Computed values

Compound; Symmetry; Functional; Volume [Å³ per atom]; experiment
PdBa2O3; Immm, orthorhombic; r²SCAN; 17.5; volume = 17.39 Å³/atom (diffraction)
CdHgSbBr; Pmma, orthorhombic; r2SCAN+rVV10; 34.2; -
Mg3Y7Ge8; P21, monoclinic; r²SCAN; 22.2; -
Ga2Ti6C; P-3m1, trigonal; GGA-PBEsol; 14.7; -